First-principles data

According to PBE+D3(BJ), arsenic triselenide (As$_2$Se$_3$) (C2/m, No. 12) has a unit-cell parameter a of 13.26 Å, a unit cell dimension b of 3.744 Å and a lattice parameter c of 9.274 Å. Measurements on it find a = 13.37, b = 3.73, c = 9.31 Å (powder, diffraction, on the paper's own axes).